Calculations on GaCdInO₄ [R3m] with PBEsol yield a lattice constant a of 3.378 Å, a lattice constant c of 27.04 Å, a density of 6.729 g/cm³ and a mean distance to the nearest neighbour of 2.037 Å.
Calculations on α-cristobalite silicon(IV) oxide with PBEsol yield a lattice constant a of 5.046 Å, a lattice constant c of 7.036 Å, a density of 2.228 g/cm³, a mean distance to the nearest neighbour of 1.620 Å and a shortest distance from Si to another atom of 1.620 Å. In the lab, it shows a = 4.973, c = 6.95 Å (low-cristobalite, X-ray diffraction) and a density of 2.26 g/cm³ (cristobalite, X-ray density, phase in fly ash sintered at 1200 C, X-ray diffraction).
Calculations on Hf4ZrC2N3 [Imm2] (-1% biaxial strain in the (001) plane) with PBE yield a lattice constant a of 3.232 Å, a lattice constant b of 4.543 Å, a lattice constant c of 16.39 Å, a density of 12.02 g/cm³, a mean distance to the nearest neighbour of 2.261 Å and a shortest distance from Zr to its first shell of neighbours of 2.272 Å.
With r2SCAN+rVV10, we obtain for GeSb2S4 [R3m] a lattice constant a of 3.836 Å, a lattice constant c of 38.40 Å, a density of 4.524 g/cm³, a mean distance to the nearest neighbour of 2.640 Å, a shortest distance from Sb to its first shell of neighbours of 2.642 Å and a longest distance from Sb to its first shell of neighbours of 2.897 Å.
Calculations on KGdRu₂S₆ [P4/mmm] with PBE yield a lattice constant a of 4.694 Å, a lattice constant c of 9.225 Å, a density of 4.826 g/cm³ and a mean distance to the nearest neighbour of 2.490 Å.
Calculations on Ti₂Si₃C₅ [P3m1] (uniaxial strain ε = +0.8% along [1-100]) with PBE yield a lattice constant a of 3.198 Å, a lattice constant c of 13.16 Å, a density of 3.435 g/cm³, a mean distance to the nearest neighbour of 1.932 Å, a shortest distance from C to its first shell of neighbours of 1.868 Å and a longest distance from C to its first shell of neighbours of 2.101 Å.
With PBE, we obtain for AuCuMn₂Sb₂ [Cm] (uniaxial strain ε = +1% along [001]) a lattice constant a of 7.640 Å, a lattice constant b of 4.419 Å, a lattice constant c of 7.751 Å, a density of 8.248 g/cm³, a mean distance to the nearest neighbour of 2.662 Å and a shortest distance from Mn to its first shell of neighbours of 2.637 Å.
Calculations on Ta₃S₂ [Aem2] (ε_biax = -3% in the (100) plane) with PBE yield a lattice constant a of 7.651 Å, a lattice constant b of 16.87 Å, a lattice constant c of 5.478 Å, a density of 11.41 g/cm³, a mean distance to the nearest neighbour of 2.460 Å and a shortest distance from S to its first shell of neighbours of 2.407 Å. Experimentally, Ta3S2 (Aem2) has a = 7.478, b = 17.222, c = 5.605 Å (diffraction, on the paper's own axes).
With PBE+U, we obtain for BiMnNi₂O₆ [R3] a lattice constant a of 5.260 Å and a lattice constant c of 14.17 Å.
With PBE+U, we obtain for CdCuCoF₆ [P-31c] a lattice constant a of 5.346 Å and a lattice constant c of 9.652 Å.
With PBE+U, we obtain for SrErMn₄O₇ [Cmc2₁] a lattice constant a of 6.326 Å, a lattice constant b of 11.45 Å and a lattice constant c of 10.69 Å.
Calculations on NaLiTaNbO6 [C2] (-1.5% uniaxial strain along [001]) with PBE yield a lattice constant a of 5.178 Å, a lattice constant b of 9.761 Å, a lattice constant c of 5.293 Å, a density of 5.028 g/cm³, a mean distance to the nearest neighbour of 2.001 Å and a shortest distance from Ta to its first shell of neighbours of 1.960 Å.
Calculations on Si₅C₄Ge [P3m1] with PBEsol yield a lattice constant a of 3.051 Å, a lattice constant c of 14.85 Å, a density of 3.621 g/cm³ and a mean distance to the nearest neighbour of 1.938 Å.
With PBE, we obtain for In2Ga3PSb4 [R3m] a lattice constant a of 4.423 Å, a lattice constant c of 54.37 Å, a density of 5.176 g/cm³ and a mean distance to the nearest neighbour of 2.645 Å.
Calculations on IrCo [R-3m] (uniaxial strain ε = +1.2% along [0001]) with PBEsol yield a lattice constant a of 2.628 Å, a lattice constant c of 12.61 Å, a density of 16.60 g/cm³, a mean distance to the nearest neighbour of 2.592 Å, a shortest distance from Ir to its first shell of neighbours of 2.592 Å and a longest distance from Ir to its first shell of neighbours of 2.628 Å.
With PBE, we obtain for PbSi₃C₄ [P3m1] (uniaxial strain ε = +0.75% along [11-20]) a lattice constant a of 3.247 Å, a lattice constant c of 10.80 Å, a density of 5.688 g/cm³, a mean distance to the nearest neighbour of 1.925 Å, a shortest distance from Pb to its first shell of neighbours of 2.151 Å and a longest distance from Pb to its first shell of neighbours of 2.321 Å.
Calculations on WMoO₆ [P2₁] (uniaxial strain ε = +2% along [100]) with PBEsol yield a lattice constant a of 3.978 Å, a lattice constant b of 7.550 Å, a lattice constant c of 7.374 Å, a density of 5.635 g/cm³, a mean distance to the nearest neighbour of 1.790 Å and a shortest distance from O to its first shell of neighbours of 1.727 Å.
Calculations on hexagonal lanthanum oxysulphide (uniaxial strain ε = -1.2% along [0001]) with PBEsol yield a lattice constant a of 4.030 Å, a lattice constant c of 6.789 Å, a density of 5.946 g/cm³, a mean distance to the nearest neighbour of 2.503 Å, a shortest distance from La to its first shell of neighbours of 2.378 Å and a longest distance from La to its first shell of neighbours of 2.408 Å. When unstrained La2O2S (P-3m1) is measured, the density is 5730 kg/m³, or 5.73 g/cm³. When unstrained La2O2S (hexagonal, P-3m1) is measured, a = 4.04 Å.
With PBE, we obtain for ZrVP [Pnma] a lattice constant a of 6.637 Å, a lattice constant b of 3.514 Å and a lattice constant c of 7.907 Å. As measured, it has a = 6.602, b = 3.538, c = 7.908 Å (diffraction, on the paper's own axes).
Calculations on 2H-tungsten(IV) selenide (ε_biax = +3% in the (0001) plane) with PBE+D3(BJ) yield a lattice constant a of 3.379 Å, a lattice constant c of 12.65 Å, a density of 9.075 g/cm³, a mean distance to the nearest neighbour of 2.555 Å, a shortest distance from Se to its first shell of neighbours of 2.555 Å and a longest distance from Se to its first shell of neighbours of 2.555 Å. In the lab, unstrained WSe2 (2H, P63/mmc) shows a = 3.286 Å. In the lab, unstrained WSe2 (hexagonal, P63/mmc) shows a density of 9.2 g/cm³ (298 K).
Calculations on thortveitite-type indium pyrosilicate (ε_biax = +2% in the (001) plane) with PBEsol yield a lattice constant a of 6.766 Å, a lattice constant b of 8.832 Å, a lattice constant c of 4.642 Å, a density of 4.896 g/cm³, a mean distance to the nearest neighbour of 1.729 Å and a shortest distance from In to its first shell of neighbours of 2.139 Å. Experimentally, In2Si2O7 (C2/m) has a = 6.626, b = 8.604, c = 4.707 Å (single crystal, 300 K, single-crystal X-ray diffraction, on the paper's own axes). Experimentally, unstrained In2Si2O7 (C2/m) has a density of 5112 kg/m³.
With PBEsol, we obtain for carbon dioxide [P6₂22] a lattice constant a of 4.258 Å, a lattice constant c of 4.640 Å, a density of 3.009 g/cm³, a mean distance to the nearest neighbour of 1.389 Å and a shortest distance from C to another atom of 1.389 Å. Experimentally, CO2 (solid, Pa-3) has a density of 1.56 g/cm³ (solid).
With PBE, we obtain for ZrGa2-type TiAl₂ (uniaxial strain ε = -2.4% along [100]) a lattice constant a of 3.839 Å, a lattice constant b of 12.21 Å, a lattice constant c of 4.038 Å, a density of 3.572 g/cm³, a mean distance to the nearest neighbour of 2.717 Å and a shortest distance from Ti to its first shell of neighbours of 2.709 Å. When TiAl2 (Cmmm) is measured, a = 3.959, b = 12.094 Å (diffraction, on the paper's own axes). When unstrained TiAl2 (I41/amd) is measured, the density is 3.512 g/cm³ (X-ray density).
With r2SCAN, we obtain for Ag₂CuSn [P3m1] (at 5 GPa) a lattice constant a of 3.012 Å, a lattice constant c of 8.752 Å, a density of 9.610 g/cm³, a mean distance to the nearest neighbour of 2.706 Å, a shortest distance from Ag to its first shell of neighbours of 2.636 Å and a longest distance from Ag to its first shell of neighbours of 3.012 Å.
With r2SCAN, we obtain for Mo2RuCuAl8 [Pmm2] (+1% biaxial strain in the (001) plane) a lattice constant a of 2.809 Å, a lattice constant b of 4.419 Å, a lattice constant c of 17.39 Å, a density of 4.402 g/cm³, a mean distance to the nearest neighbour of 2.578 Å and a shortest distance from Ru to its first shell of neighbours of 2.490 Å.
Calculations on HfTa₅C₆ [P-3m1] (uniaxial strain ε = +2.4% along [0001]) with PBEsol yield a lattice constant a of 3.140 Å, a lattice constant c of 15.85 Å, a density of 14.18 g/cm³, a mean distance to the nearest neighbour of 2.235 Å, a shortest distance from C to its first shell of neighbours of 2.226 Å and a longest distance from C to its first shell of neighbours of 2.289 Å.
Calculations on WMoGeSi₃ [Amm2] (uniaxial strain ε = +1% along [100]) with PBE yield a lattice constant a of 4.650 Å, a lattice constant b of 4.596 Å, a lattice constant c of 7.956 Å, a density of 8.529 g/cm³, a mean distance to the nearest neighbour of 2.621 Å and a shortest distance from Mo to its first shell of neighbours of 2.648 Å.
With PBEsol, we obtain for AgCu2Al3O6 [C2/m] (-0.5% biaxial strain in the (001) plane) a lattice constant a of 14.15 Å, a lattice constant b of 2.847 Å, a lattice constant c of 6.699 Å, a density of 5.583 g/cm³, a mean distance to the nearest neighbour of 1.887 Å and a shortest distance from Al to its first shell of neighbours of 1.866 Å.
Calculations on CdPbO₂ [P4mm] (at 1 GPa) with r2SCAN+rVV10 yield a lattice constant a of 4.218 Å, a lattice constant c of 3.773 Å, a density of 8.695 g/cm³, a mean distance to the nearest neighbour of 2.249 Å and a mean distance from the Pb site to its 4 nearest neighbours of 2.383 Å.
With PBEsol, we obtain for WMoC [P3m1] a lattice constant a of 3.031 Å, a lattice constant c of 4.634 Å, a density of 13.15 g/cm³, a mean distance to the nearest neighbour of 2.104 Å, a shortest distance from Mo to its first shell of neighbours of 2.102 Å and a longest distance from Mo to its first shell of neighbours of 2.102 Å.
With PBE, we obtain for Mn₂Co₂N [Cmmm] a lattice constant a of 5.737 Å, a lattice constant b of 6.485 Å, a lattice constant c of 2.814 Å, a density of 7.668 g/cm³, a mean distance to the nearest neighbour of 1.914 Å and a shortest distance from N to its first shell of neighbours of 1.881 Å.
Calculations on ZrTi₂Mo₂N₅ [C2/m] (ε_biax = -1% in the (001) plane) with PBE yield a lattice constant a of 9.713 Å, a lattice constant b of 4.276 Å, a lattice constant c of 6.864 Å, a density of 7.237 g/cm³, a mean distance to the nearest neighbour of 2.081 Å and a shortest distance from Mo to its first shell of neighbours of 2.081 Å.